First-principles data

[DFT (r2SCAN)] strontium (space group Im-3m): volume = 56 Å^3/atom; vs experiment: Sr (Fm-3m): volume 56.32 Å³/atom (diffraction)
[DFT (r2SCAN)] In2Ga5As5Sb2 (space group R3m), under an applied pressure of 2 GPa: volume strain εV = -3.050 %
[DFT (r2SCAN)] RuFeCoGa (space group F-43m): a-axis lattice constant = 5.844 Å, mass density = 9.503 g cm⁻³, average nearest-neighbor distance = 2.531 Å
[DD-r²SCANH] BaBe2CdB2O6F2 (space group P-3): theoretical band-gap energy = 8.1 eV